DFT results

indium gallium aluminum antimonide (InGaAlSb₃) [Cm] was studied in r2SCAN meta-GGA, where its E_f equals -0.2 eV atom⁻¹.
Within HSE06 hybrid DFT, 2H-barium nickelate [P6₃/mmc] (-3% uniaxial strain parallel to [0001]) is found to have a volume per atom of 13 A^3/atom. Experimentally, unstrained BaNiO3 (P63/mmc) has a volume of 13.20 Å³/atom (diffraction).
Within DFT (PBEsol), cobalt gallium boride (Co₃Ga₂B₂) [Cmmm] is found to have a volume per atom of 10 A^3/atom.
Within r2SCAN meta-GGA, SrAg₂GeS₂Se₂ [C2] is found to have a theoretical lowest direct band-gap energy E_dir of 0.675 eV.
Within OFR2, intermetallic Zr₂AuAg [Pmmm] is found to have a volume per atom of 19 A^3/atom.
Within SCAN, intermetallic NbPt₂ [I4/mmm] is found to have a density of states within about 0.2 eV of the Fermi energy of 0.424 states/eV per atom and an average electron speed at the Fermi level of 5.095 10⁵ m/s.
Within DFT (PBEsol), potassium tetrafluorozincate [I4/mmm] is found to have a volume per atom of 15 A^3/atom. Experimentally, it has a volume of 15.42 Å³/atom (diffraction).
InSiTe₃ [P3̄1m] was studied in MACE-MPA-0+D3(BJ) (machine-learned potential), where its lowest zone-center optical phonon frequency (negative if imaginary) equals 33.22 cm^-1.
Within DFT (PBEsol), LuGa4N5 [I4/m] is found to have a hole eff. mass (directional harmonic avg.) of 0.407 mₑ, a Hill shear modulus of 119.8 GPa, an isotropic Young's modulus in the Voigt–Reuss–Hill (VRH) scheme of 301.2 GPa, an elastic stiffness constant C11 of 389.8 GPa and an elastic stiffness constant C12 of 141.0 GPa.
Within r2SCAN meta-GGA, SrMg2InZn [I4mm] is found to have a (ρλ)_c of 11.85 10⁻¹⁶ Ω m².
CsIBr₆ [R3̄m] was studied in SevenNet-l3i5 (machine-learned potential), where its Hill shear modulus equals 3.03 GPa, its isotropic Young's modulus in the Voigt–Reuss–Hill (VRH) scheme equals 7.94 GPa, its elastic stiffness constant C11 equals 7.95 GPa, its elastic stiffness constant C12 equals 4.57 GPa, its elastic stiffness constant C13 equals 5.73 GPa and its elastic stiffness constant C33 equals 21.37 GPa.
MoTeS₄ [P2/m] (+3% (100) biaxial strain, out-of-plane dimension fixed) was studied in PBEsol+DMFT, where its theoretical energy band gap equals 0.0 eV.
Within DD-RSH-CAM+SOC, lanthanum molybdenum nitride (LaMoN₃) [Pmc2₁] (-0.8% uniaxial strain parallel to [010]) is found to have a theoretical energy band gap of 1.4 eV.
BSi2Bi [I-42d] was studied in vdW-DF2, where its E_f equals 0.4 eV atom⁻¹.
Y2RuZn [P4/mmm] was studied in HSE06 hybrid DFT, where its theoretical energy band gap equals 0.0 eV.
ZrTa3Si4Te4 [I4mm] was studied in r2SCAN+D3(BJ), where its a equals 5.019 Å, its c lattice constant equals 20.21 Å, its volumetric mass density equals 8.198 g/cm³, its average nearest-neighbor distance ⟨dNN⟩ equals 2.680 Å, its minimum distance from Zr to its nearest neighbors equals 2.744 Å and its maximum first-shell bond length around zirconium equals 2.869 Å.
intermetallic Cu₃Sn [P6₃/mmc] (under biaxial strain of -2% in the (0001) plane) was studied in HSE06 hybrid DFT, where its volume per atom equals 14 A^3/atom. Measurements on unstrained Cu3Sn (Cmcm) find a volume of 14.29 Å³/atom (293 K, diffraction).
SnGeSi4 [P3m1] (+1.6% uniaxial strain along [0001]) was studied in sX-LDA, where its density of states within about 0.4 eV of the Fermi energy equals 0.086 states/eV per atom.
intermetallic RuNiCu [I4mm] was studied in TM, where its E_f equals 0.2 eV atom⁻¹.
barium silver vanadium sulfide (BaAg₂VS₄) [I222] was studied in AM05, where its density of states within about 0.2 eV of the Fermi energy equals 0.464 states/eV per atom, its spin polarization near EF equals 98.86 % and its maximum site-projected spin moment equals 0.983 Bohr magnetons.
Ti₄Pt₄Si₃Ge [P4̄3m] was studied in DFT-LDA, where its bulk elastic modulus equals 186 GPa.
Within r2SCAN meta-GGA, Y4GaN5 [Immm] is found to have a lowest zone-center optical phonon frequency (negative if imaginary) of -237.8 cm^-1.
Within PBEsol+SOC, RbTaSCl₄ [C2] (under biaxial strain of -2% in the (010) plane) is found to have a theoretical lowest direct band-gap energy E_dir of 2.390 eV.
Cd2GeSiAs4 [I-4] was studied in r2SCAN meta-GGA, where its volume per atom equals 25 A^3/atom.